First-principles data

* calcium platinum silicide (CaPtSi2) (space group P6_3/mmc, No. 194): DFT (PBEsol) (remark: doubtful: the average over energy may be far from the value at the Fermi level itself, and can even change the other way) D(E) averaged from about 0.2 eV below to about 0.2 eV above E_F 0.362 states/eV per atom
* nickel iron antimonide (Ni6FeSb) (space group Cmmm, No. 65): DFT (PBEsol) heat of formation -0.1 eV/atom
* BaSe3 (barium triselenide) (space group P4/mbm, No. 127): hybrid DFT (HSE06) calculated energy band gap 1.6 eV; vs measured: BaSe3 (P-421m): band gap = 1.6 eV (powder, optical absorption edge)
* silver gold gallium fluoride (Ag2AuGaF6) (space group C2/m, No. 12): r2SCAN+SOC hole effective mass (harmonic mean over directions) 2.663 m_e